DFT results

Crystal; Symmetry; Case; experiment; Method; Remark; Result
AgBiSF2; Cmcm; (110) surface, 11.0 Å film; -; WC; doubtful: it includes the strain energy of another functional's geometry; surface energy σ 0.49 J m-2
Mg₂LaPt₂(100) surface; #139; 6.1 Å thick film; -; PBEsol; doubtful; density of states N(E) averaged over approximately EF ± 0.2 eV 0.323 states/eV per atom
TiAl2; P63/mmc; neutral Al vacancy (site 2 of 2), 36-atom cell, Ti-rich; -; MS-PBEl; doubtful: it includes the strain energy of another functional's geometry; energy of formation 0.29 eV
Ag3PS4; Pmn21; -; band gap 2.43 eV (powder, diffuse reflectance); LDA; -; "calculated largest gap near EF 0.915 eV; calculated E_LUMO − E_HOMO 0.915 eV"
ordered PbSn₂S₁.₅Se₁.₅; #164; -; -; r²SCAN+rVV10; -; V/N 26.1 Å³/atom
ordered Hf₀.₅Zr₀.₅TaSn; #42; -; -; optPBE-vdW; -; density of states N(E) averaged over approximately EF ± 0.4 eV 0.602 states/eV per atom
NiAuSn₃; #14; -; -; LDA; doubtful: it includes the strain energy of another functional's geometry; ΔHf -0.09 eV/atom
ordered Ta₀.₂₅Nb₀.₇₅S₂; #44; -; -; rev-vdW-DF2; -; "density of states N(E) averaged over approximately EF ± 0.4 eV 0.692 states/eV per atom; E_mix (ref. TaS₂ and NbS₂, both P63/mmc) -0.866 meV/atom"
Ti₄CP₂N; #164; S-for-P substitution, 1-in-8 replacement; -; r2SCAN; -; energy of substitution -1.13 eV
ScIr₂In; #123; neutral vacant Sc site, 32 atoms per supercell; -; HSE06; -; density of states N(E) averaged over approximately EF ± 0.4 eV 0.290 states/eV per atom
KAg₃ClF₅; #6; -; -; r2SCAN; -; density of states N(E) averaged over approximately EF ± 0.4 eV 0.406 states/eV per atom
RbSbTe₂(112̄0) surface; #160; 6.7 Å thick film; -; WC; -; E_vac − E_VBM 3.93 eV
ordered Hf₀.₂₅Zr₀.₇₅IrSn; #6; -; -; PBEsol; -; V/N 19.1 Å³/atom
MoRu₃Ni₂; #38; -; -; r2SCAN; -; calculated band gap 0.00 eV
Ti₅In₂As; #69; -; -; r2SCAN; -; V/N 17.3 Å³/atom
SrCdAsI; #166; isolated sheet, 2 monolayers; -; r²SCAN+D3(BJ); -; calculated smallest direct gap 1.097 eV